DFT results

At the DFT-r2SCAN level, Cl1 I3 K4 Na4 O2 [Amm2, orthorhombic] (remark: doubtful) shows a hole eff. mass (directional harmonic avg.) of 1.709 mₑ.

According to EAM (force field), the hexagonal close-packed Ni(0001) surface (12.3 Å slab) has a surface energy γ of 1.43 J/m^2. As measured, Ni (Fm-3m) has a mean surface energy of 1.82 J/m².

At the DFT (LDA) level, indium replacing tin (In_Sn) (site 2 of 2) in Ge1 O8 Sn3 [Immm, orthorhombic] (1/6 substitution) shows a calculated largest energy gap near the Fermi level of 0.745 eV and a calculated HOMO-LUMO gap of 0.000 eV.

At the PBE+D3 level, Ga4 P3 Sb1 [P-43m, cubic] shows a bulk modulus B0 of 69 GPa.

At the DFT-PBEsol level, Li substituting for Cu in CuS [P42/mmc] (1 in 16) shows an a-axis lattice constant of 3.448 Å, a lattice parameter c of 5.932 Å, a ⟨dNN⟩ (dopant site, 4-fold coordination) of 2.451 Å and a volumetric strain based on volume per atom of 0.930 %.

According to DFT-PBEsol, the Al1 N6 Sc5(10-10) surface [P31m, trigonal] (5.4 Å slab) has a mean NN distance of 2.014 Å, a slab thickness between the outermost nuclei of 3.562 Å and a shortest nearest-neighbor distance of 1.942 Å.

According to SevenNet-l3i5 (machine-learned potential), F substituting for O in Zr4Pd2O [Fd-3m] (1 in 4) has a substitution energy E_sub of 1.14 eV.

At the r2SCAN+D4 level, a freestanding sheet of Bi3 Se4 [R-3m, rhombohedral] (2-layer) shows a calculated band gap Eg of 0.00 eV.

At the DFT-PBE level, the Na3 O4 V1(100) surface [I-42m, tetragonal] (7.5 Å slab) shows an electron affinity of 3.50 eV.

According to r2SCAN+rVV10, the Sb2 Th1(100) surface [P4/nmm, tetragonal] (10.9 Å slab) has a calculated band gap Eg of 0.00 eV.

According to DFT (LDA), a neutral vacant nitrogen site (Va_N) (site 1 of 2) in beta-Si3N4 [P63/m, hexagonal] (28-site supercell) (remark: doubtful) has a total spin moment per cell of 0.264 μB and a highest spin moment of any atom of 0.088 μB.

At the PBE+D3(BJ) level, As substituting for S in NbMoSSe3 [P3m1] (1 in 4) shows a substitution energy E_sub of 2.15 eV.

According to DFT-PBEsol, PbPSe3 [P21/c] has an a-axis lattice constant of 6.944 Å, a b lattice parameter of 7.615 Å and a lattice parameter c of 11.67 Å. When it is measured, a = 6.91, b = 7.66, c = 11.819 Å (on the paper's own axes).

At the DFT-PBEsol level, nickel replacing zinc (Ni_Zn) (site 1 of 4) in Mg1 O2 Zn1 [Cm, monoclinic] (Ni doping level: 12.5%) (remark: doubtful) shows a calculated largest energy gap near the Fermi level of 0.463 eV. As measured, Mg1 O2 Zn1 (alloy, P63mc) has a band gap of 4.5 eV (film).

At the DFT (LDA) level, the (001) surface of MoAlB MAB phase [Cmcm] (6.2 Å film) shows a work function of 4.66 eV.

At the revPBE level, the (11-20) surface of InGaP2 [P3m1] (4.0 Å film) shows a calculated Eg^dir of 2.072 eV. Measurements on bulk Ga0.5In0.5P (alloy, F-43m) find a band gap of 1.9 eV (298 K, direct, random alloy (disordered Ga/In)).

At the PBE+D3(BJ) level, Bi1 Sb3 Se4 Te2 [Pm, monoclinic] shows an average layer-to-layer distance of 9.585 Å.

According to RPBE, the (001) surface of alpha-PbO2-type GeO2 [Pbcn] (4.8 Å film) (remark: doubtful: it includes the strain energy of another functional's geometry) has a surface energy γ of 0.55 J/m^2.

According to DFT-PBEsol, Mg7ZnS6SeTe [Cm] has a hole eff. mass (directional harmonic avg.) of 0.532 mₑ and an energy relative to the composition-weighted average of Zn8S6SeTe and Mg8S6SeTe in their Cm forms of 13.42 meV per atom.

According to DFT (LDA), a neutral Al-on-Ga antisite in GaAlN2 [P3m1] (under -2% of biaxial strain in the (0001) plane, 36-atom cell, from the pure elements) (remark: doubtful: it includes the strain energy of another functional's geometry) has an E_form of -1.89 eV.

At the HSE06@PBE level, the M-type LuTaO4(010) surface (5.4 Å slab) shows an electron affinity of 2.78 eV.

According to DFT-PBEsol, Pb2SeTe [R-3m] has a formation energy of -0.44 eV atom⁻¹.

At the GFN1-xTB (tight binding) level, GaAlAs2 [P3m1] shows an average volume per atom of 22.8 Å3/atom.

At the DFT (LDA) level, the B2 Co1 Fe2 Ni1(110) surface [Fmm2, orthorhombic] (5.3 Å slab) shows a density of states within about 0.2 eV of the Fermi energy of 0.913 states/eV per atom and a near-EF spin polarization of -31.99 %.

According to DFT-PBEsol, the Ge2 Si2 Ta1 Ti1(110) surface [F222, orthorhombic] (8.4 Å slab) has a mean NN distance of 2.542 Å, a slab thickness between the outermost nuclei of 7.668 Å and a shortest nearest-neighbor distance of 2.499 Å.

At the DFT-r2SCAN level, the (010) surface of Al2In2BP5 [Cm] (3.8 Å film) shows a mean NN distance of 2.170 Å, a slab thickness between the outermost nuclei of 3.075 Å and a shortest nearest-neighbor distance of 1.874 Å.

At the DFT (LDA) level, a freestanding sheet of As2 Se3 shows an ionization potential (IP) of 5.17 eV.

According to DFT-PBE, the Mn1 V1(110) surface [Pm-3m, cubic] (8.0 Å slab) (remark: doubtful) has a work function of 4.47 eV.

According to DFT-r2SCAN, a neutral Ga vacancy (site 4 of 5) in InGa5As2Sb4 [P3m1] (36-atom cell, from the pure elements) (remark: doubtful) has an E_form of 2.45 eV.

According to DFT-PBE, a neutral C vacancy (site 1 of 4) in NbSi3C4 [P3m1] (32-atom cell) has a density of states within about 0.4 eV of the Fermi energy of 0.306 states/eV per atom.

At the DFT-PBEsol level, Pb3 Se1 Te2 [Immm, orthorhombic] shows an a-axis lattice constant of 4.471 Å, a b lattice parameter of 6.346 Å, a lattice parameter c of 13.43 Å, a density of 8.333 g/cc, a mean NN distance of 3.120 Å and a shortest nearest-neighbor distance of 3.062 Å.

At the MEAM (force field) level, the (010) surface of Fe3Co [Cmmm] (5.9 Å film) shows a surface energy γ of 2.30 J/m^2.